PET-MAD-S 1.6 (machine-learned potential) gives h-scandium nitride (P6_3/mmc, #194) (uniaxial strain ∥ [0001]: -3%) an average volume per atom of 13.1 Å³/atom. Experiment gives unstrained ScN (Fm-3m) a volume of 10.94 Å³/atom (diffraction). PBE predicts that SnGeO3 (C2/c, #15) has a hole effective mass (harmonic mean over directions) of 1.268 m0. AM05 gives PbCsIF2 (P4/mmm, #123) a bulk modulus B of 30 GPa. PBEsol predicts that Al2GaN3 (Cmc2_1, #36) has a CBM effective mass of 0.28 m0.